Computed values

formula  space group  case  method  result  experiment
AuAl₅Si₄  P3, #143  -  r2SCAN meta-GGA  net spin moment 0.0 μB per atom  -
Tl2O  P-3m1  (0001) surface  r2SCAN+rVV10  ionization energy 5.0 eV  -
(H₃O)Fe₂O(AsF₆)₄F  Pmc2₁, #26  -  derived from the RPA on the spins' coupling (on r2SCAN+U's orbitals)  ΔE_RPA = E(FM) − E(lowest antiparallel order) 208 meV per magnetic atom  -
(C₆H₁₆O₃N₂)Cl₂·H₂O  P1, #1  -  r2SCAN+rVV10  E_form -0.6 eV atom⁻¹  -
BiReO₄  Cmcm, #63  -  r2SCAN meta-GGA  B_0 148 GPa  -
Ga₂AlB₃  P-3, #147  -  r2SCAN meta-GGA  E_form 0.1 eV atom⁻¹  -
Ni₄AlGeO₈  R3m, #160  -  r2SCAN+U  modulus of rigidity 91 GPa; Young's modulus 237 GPa  -
Au4ZrO4  Immm  -  r2SCAN meta-GGA  E_form -1.1 eV atom⁻¹  -
CuAl2O4  I-4  -  r2SCAN+U  volume per atom 12 Å³/atom  CuAl2O4 (Fd-3m): volume = 9.33 Å³/atom (diffraction)
Ti₂Mn₂FeAl  Cmcm, #63  double counting: fixed, bands: pbesol, kelvin: 600  PBEsol+DMFT at 600 K with a fixed double counting, paramagnetic  computed paramagnetic-phase band gap from dynamical mean-field theory 0.0 eV; correlation-induced mass enhancement calculated with DMFT 2.48; DMFT electronic specific heat coefficient per formula unit 57.7 mJ/(mol K²); maximum persistent local moment μ_loc (one Cartesian component, paramagnetic DMFT) 1.40 μ_B; maximum instantaneous local moment along a single axis (DMFT) 2.46 μ_B  -
MgMn₂Ga  I4/mmm, #139  -  r2SCAN meta-GGA  volume per atom 16 Å³/atom  -
Zr₃PtB₃  P2/m, #10  -  r2SCAN meta-GGA  density ρ 8.76 g/cc; energy relative to competing phases 64 meV atom⁻¹; cohesive energy (E_coh) 6.87 eV atom⁻¹; density of states at the Fermi energy 0.36 per eV per atom  -